When unstrained Mn2AlB2 (Cmmm) is measured, the ordered moment is 0.71 μB (for Mn, 1.6 K, neutron powder diffraction). When manganese aluminum boride MAB phase (Cmmm) (biaxial ε∥ = -1.2%, (100) plane) is calculated with optB88-vdW, the mean density of states in a window of roughly ±0.2 eV centred on EF is 0.541 states/eV per atom, the spin polarisation near the Fermi level is 6.69 % and the maximum atom-resolved spin moment is 0.230 μ_B.
When La4AsTe3 (Cmmm) is calculated with PET-MAD-S 1.6 (machine-learned potential), the wavenumber of the lowest-lying optical phonon at the Brillouin zone centre (negative if imaginary) is 52.04 1/cm.
As measured, La2Zr2O7 (Fd-3m) has a bulk modulus of 168 GPa (powder, synchrotron XRD in a diamond anvil cell). When lanthanum zirconate (La2Zr2O7) (C2/m) is calculated with GGA-PBEsol, the K0 is 99 GPa.
We ran GGA-PBEsol on Fe2NaSb2 (I4/mmm) and found that its total magnetic moment per atom is 0.82 μB/atom.